DFT results

compound; symmetry; theory; result; lab value
tetragonal MgIn₂S₄; P4̄2m, tetragonal; HSE06; mean atomic volume 25.5 A^3/atom; MgIn2S4 (Fd-3m): volume 21.80 Å³/atom (diffraction)
Ag3Pt5; Amm2; PBEsol; lowest zone-center optical phonon frequency (negative if imaginary) 55.64 cm^-1; -